Formula	Space group	System	Theory	Remark	Result	expt.
Pd₃Au₂Al	Cmmm	biaxially strained by -1% in the (001) plane	r²SCAN	-	lattice constant a 4.128 Å; lattice constant b 12.36 Å; lattice constant c 7.288 Å; density 13.22 g/cm³; mean distance to the nearest neighbour 2.672 Å; shortest distance from Pd to its first shell of neighbours 2.618 Å	-
RbCr₅S₈	C2/m	biaxially strained by +0.5% in the (001) plane	r²SCAN	-	lattice constant a 18.10 Å; lattice constant b 3.516 Å; lattice constant c 8.745 Å; density 3.724 g/cm³; mean distance to the nearest neighbour 2.449 Å; shortest distance from S to its first shell of neighbours 2.355 Å	RbCr5S8 (C2/m): a = 17.835, b = 3.452, c = 8.654 Å (diffraction, on the paper's own axes)
Y₃Sc₂SiTe₅	C2/m	-	r²SCAN	-	lattice constant a 13.54 Å; lattice constant b 5.998 Å; lattice constant c 8.489 Å; density 5.203 g/cm³; mean distance to the nearest neighbour 2.904 Å; β of the conventional cell 108.7 °	-
BaSrCaRuO6	F-43m	-	r²SCAN	not the ground state	lattice constant a 8.272 Å; density 5.423 g/cm³; mean distance to the nearest neighbour 2.143 Å	-
Pb₂S₃	P2₁/c	pressurized to 1 GPa	r²SCAN	-	lattice constant a 8.900 Å; lattice constant b 6.584 Å; lattice constant c 9.491 Å; density 6.684 g/cm³; mean distance to the nearest neighbour 2.654 Å; shortest distance from S to its first shell of neighbours 2.596 Å	-
Mg₂Cd₅Se₂Te₅	R3m	-	r²SCAN	-	lattice constant a 4.527 Å; lattice constant c 77.47 Å; density 5.095 g/cm³; mean distance to the nearest neighbour 2.743 Å	-
LuGaB₂O₆	R3̄	biaxially strained by +1.5% in the (0001) plane	r²SCAN	-	lattice constant a 4.810 Å; lattice constant c 15.06 Å; density 5.979 g/cm³; mean distance to the nearest neighbour 1.535 Å; shortest distance from O to its first shell of neighbours 1.385 Å; longest distance from O to its first shell of neighbours 1.385 Å	-
MgPt₄PdSb	P4/mmm	biaxially strained by -0.75% in the (001) plane	r²SCAN	-	lattice constant a 3.933 Å; lattice constant c 7.611 Å; density 14.57 g/cm³; mean distance to the nearest neighbour 2.709 Å; shortest distance from Sb to its first shell of neighbours 2.680 Å; longest distance from Sb to its first shell of neighbours 2.680 Å	-